formula & symmetry & functional & remark & result & measured \\
\hline
orthorhombic Na2RbPO4 & Pna2_1 & HSE06 hybrid DFT & - & theoretical lowest direct bandgap 6.16 eV; theoretical band gap with SOC 6.16 eV & - \\
InGa2AlAs4 & I-42m & HSE06 hybrid DFT & - & theoretical lowest direct bandgap 1.31 eV; D_calc 4.98 g/cm³; ΔE vs. competing phases 12 meV atom⁻¹ & - \\
orthorhombic ordered Ge0.25Si0.75C & Pmn2_1 & HSEsol & - & theoretical lowest direct bandgap 3.39 eV; theoretical band gap with SOC 3.12 eV; D_calc 4.04 g/cm³; ΔE vs. competing phases 91 meV atom⁻¹ & - \\
orthorhombic ordered Cd0.5Zn0.5CN2 & I2_12_12_1 & HSE06 hybrid DFT & - & theoretical lowest direct bandgap 4.51 eV & - \\
orthorhombic Al2TeO6 & Pbcn & HSE06 hybrid DFT & - & theoretical lowest direct bandgap 4.46 eV & - \\
rock-salt germanium(II) sulfide & Fm-3m & r2SCANh & - & theoretical lowest direct bandgap 0.08 eV; theoretical band gap with SOC 0.05 eV; D_calc 4.42 g/cm³; ΔE vs. competing phases 207 meV atom⁻¹ & GeS (Pnma): smallest direct gap = 1.6 eV (single crystal, room-temperature absorption), band gap = 1.6 eV; GeS (amorphous): density = 3.31 g/cm³ (red-brown form, specific gravity) \\
thortveitite (scandium pyrosilicate) & - & HSE06 hybrid DFT & - & theoretical lowest direct bandgap 6.57 eV; D_calc 3.39 g/cm³; ΔE vs. competing phases -26 meV atom⁻¹ & density = 3.39 g/cm³ \\
BaY2Si2O8 & P3 & HSE06 hybrid DFT & - & theoretical lowest direct bandgap 4.67 eV; theoretical band gap with SOC 4.65 eV & - \\
trigonal SnPrNaS3 & P3m1 & HSE06 hybrid DFT & 4f levels left out & theoretical lowest direct bandgap 2.58 eV; theoretical band gap with SOC 1.97 eV & - \\
rhombohedral Hf4GeSe9 & R-3m & HSE06 hybrid DFT & - & theoretical lowest direct bandgap 1.37 eV & - \\
triclinic PdNa2Rb4Ge2S8 & P-1 & HSE06 hybrid DFT & - & theoretical lowest direct bandgap 2.96 eV; theoretical band gap with SOC 2.85 eV & - \\
rhombohedral TiAlScMgO6 & R3 & HSE06 hybrid DFT & - & theoretical lowest direct bandgap 5.48 eV & - \\
orthorhombic Bi2NbRb7Sb2 & Pmn2_1 & HSE06 hybrid DFT & - & theoretical lowest direct bandgap 1.29 eV & - \\
tetragonal PbCs2Ge & I4_1cd & HSE06 hybrid DFT & - & theoretical lowest direct bandgap 1.10 eV; theoretical band gap with SOC 1.03 eV & - \\
orthorhombic ordered In0.25Ga0.75S & Pnma & HSE06 hybrid DFT & - & theoretical lowest direct bandgap 2.56 eV & - \\
WSe2 & P63/mmc & HSE06+D3 & - & theoretical lowest direct bandgap 2.12 eV; theoretical band gap with SOC 1.13 eV; D_calc 10.00 g/cm³; ΔE vs. competing phases -637 meV atom⁻¹ & smallest direct gap = 1.69 eV (as the energy of the A exciton, extrapolated to 0 K, by reflectance contrast spectroscopy, on a flake 20 nm thick), band gap = 1.2 eV (n-type), density = 9.2 g/cm³ (hexagonal, 298 K) \\
cubic Ir2ZnTe4 & Fd-3m & r2SCAN+rVV10 & - & theoretical lowest direct bandgap 0.85 eV & - \\
FeSi-type ruthenium monosilicide & - & HSE06 hybrid DFT & - & theoretical lowest direct bandgap 0.83 eV & band gap = 0.31 eV (activated resistivity) \\
monoclinic BeCu2SiSe4 & Pc & HSE06 hybrid DFT & - & theoretical lowest direct bandgap 2.45 eV & - \\
beta-lithium beryllium silicate & - & HSE06 hybrid DFT & - & theoretical lowest direct bandgap 8.32 eV & - \\
trigonal SnGe2Te3 & P3m1 & HSEsol & - & theoretical lowest direct bandgap 0.77 eV; D_calc 6.40 g/cm³; ΔE vs. competing phases 20 meV atom⁻¹ & - \\
chalcopyrite In0.5Ga0.5P & I-42d & HSE06 hybrid DFT & - & theoretical lowest direct bandgap 2.04 eV & In0.5Ga0.5P (alloy, F-43m): band gap = 1.9 eV (298 K, direct, random alloy (disordered Ga/In)) \\
orthorhombic CuBiS2 & Pnma & HSE06 hybrid DFT & - & theoretical lowest direct bandgap 1.49 eV & band gap = 1.65 eV (approximate value) \\
tetragonal BeRaSiS4 & I-4 & HSE06 hybrid DFT & - & theoretical lowest direct bandgap 4.01 eV & - \\
K2GdScS4 & P2/m & HSE06 hybrid DFT & - & theoretical lowest direct bandgap 2.83 eV & - \\
orthorhombic Al3AuPd2Ti3Li2 & Imm2 & B3LYP & - & theoretical lowest direct bandgap 1.42 eV; theoretical band gap with SOC 1.43 eV; D_calc 6.19 g/cm³; ΔE vs. competing phases 9 meV atom⁻¹ & - \\
tetragonal SiC2 (silicon dicarbide) & P4_32_12 & r2SCANh & - & theoretical lowest direct bandgap 3.43 eV; D_calc 3.50 g/cm³; ΔE vs. competing phases 988 meV atom⁻¹ & - \\
Ag2Al2Se3S & C2 & HSE06 hybrid DFT & - & theoretical lowest direct bandgap 2.50 eV & - \\
monoclinic Al2NiDy2Ca2Sr2O11 & C2/m & HSE06 hybrid DFT & 4f levels left out & theoretical lowest direct bandgap 4.48 eV & - \\
triclinic V2Ti2CrO8 & P1 & r2SCAN+U & - & theoretical lowest direct bandgap 0.66 eV & - \\
monoclinic Co2CaO4 & P2_1/m & HSE06 hybrid DFT & - & theoretical lowest direct bandgap 4.16 eV & - \\
monoclinic YSbO4 & P2/c & HSE06 hybrid DFT & - & theoretical lowest direct bandgap 4.43 eV & - \\